At the DFT (PBE) level, Pb4SSeTe2 (Pmm2) (+1.6% biaxial strain in the (001) plane) (remark: doubtful: the result may have an error that comes from the set-up or the analysis) shows a m<sub>e</sub>* of 0.17 m_e. According to DFT (PBEsol), LaYSc<sub>2</sub>O<sub>6</sub> (P3m1) has a m<sub>e</sub>* of 1.50 m_e. According to DFT (LDA), Cs<sub>2</sub>Al<sub>2</sub>SO<sub>3</sub> (R-3m) (+0.75% biaxial strain in the (0001) plane) has a m<sub>e</sub>* of 0.33 m_e. Experiment gives WO3 (P21/c) an electron mass of 0.9 m_e (298 K, approximate value). At the DFT (PBE) level, monoclinic WO3 (P21/c) (remark: doubtful) shows a m<sub>e</sub>* of 0.35 m_e. At the DFT (PBEsol) level, GeSi<sub>2</sub>O<sub>6</sub> (C222) (+3.6% biaxial strain in the (100) plane, other dimensions held) shows a m<sub>e</sub>* of 0.52 m_e. According to mBJ, Mg2SSe (P3m1) (at 4 GPa) has a m<sub>e</sub>* of 0.32 m_e. At the DFT (PBEsol) level, Mg<sub>3</sub>NiSi<sub>2</sub>O<sub>8</sub> (Pmc2<sub>1</sub>) (remark: doubtful) shows a m<sub>e</sub>* of 4.75 m_e. In experiments on unstrained CdGa2Se4 (I-4), the electron mass is 0.14 m_e (single crystal, 13 K, analysis of measured exciton spectra). According to DFT (r2SCAN), defect chalcopyrite CdGa<sub>2</sub>Se<sub>4</sub> (+1.5% biaxial strain in the (001) plane) has a m<sub>e</sub>* of 0.17 m_e. When unstrained SiC (phase not stated) is measured, the electron mass is 0.6 m_e. According to GFN1-xTB (tight binding), 14H-SiC (P3m1) (-1.6% biaxial strain in the (0001) plane) has a m<sub>e</sub>* of 0.64 m_e. At the DFT (PBEsol) level, CsRbSn<sub>2</sub>Cl<sub>6</sub> (P4/mmm) shows a m<sub>e</sub>* of 0.13 m_e. At the DFT (PBE) level, BaPbSn<sub>2</sub>O<sub>6</sub> (P4/mmm) (+1% uniaxial strain along [001], other dimensions held) shows a m<sub>e</sub>* of 0.20 m_e. According to DFT (PBE), Zn<sub>3</sub>GeSSe<sub>2</sub>Te (Pm) has a m<sub>e</sub>* of 0.31 m_e. According to DFT (PBEsol), Lu<sub>2</sub>Ge<sub>2</sub>O<sub>5</sub> (P-3m1) (at 4 GPa) has a m<sub>e</sub>* of 0.32 m_e. At the DFT (PBEsol) level, MgScGaO<sub>4</sub> (Imma) shows a m<sub>e</sub>* of 0.34 m_e. At the DFT (PBE) level, Hf<sub>2</sub>ZrSiO<sub>8</sub> (Cm) (at 7.5 GPa) (remark: doubtful) shows a m<sub>e</sub>* of 2.82 m_e. According to PBE+D3(BJ), Zn<sub>4</sub>Te<sub>3</sub>S (P-43m) (-2.4% biaxial strain in the (001) plane, other dimensions held) (remark: doubtful) has a m<sub>e</sub>* of 0.24 m_e. At the DFT (r2SCAN) level, monoclinic Al2 Lu1 O6 Y1 (P2_1/c) shows a m<sub>e</sub>* of 0.42 m_e. At the DFT (LDA) level, BaSrZr<sub>2</sub>O<sub>6</sub> (Imm2) (at 4 GPa) shows a m<sub>e</sub>* of 0.62 m_e. At the PBE+D3(BJ) level, WMoS<sub>4</sub> (R3m) shows a m<sub>e</sub>* of 0.59 m_e. According to r²SCAN+rVV10, LuBiAl2O6 (P4/mmm) has a m<sub>e</sub>* of 0.43 m_e. At the DFT (LDA) level, ZrSnHf<sub>2</sub>Si<sub>2</sub>O<sub>12</sub> (C2) (-3% uniaxial strain along [010]) shows a m<sub>e</sub>* of 0.88 m_e. At the DFT (PBEsol) level, Ca<sub>2</sub>InSbO<sub>6</sub> (P4/mmm) (remark: doubtful: the gap is so narrow that the bands may be inverted) shows a m<sub>e</sub>* of 0.26 m_e. At the LAK level, Mg2CdZn5S8 (R3m) shows a m<sub>e</sub>* of 0.24 m_e. At the DFT (LDA) level, Na<sub>2</sub>PtO<sub>2</sub> (Immm) shows a m<sub>e</sub>* of 0.86 m_e.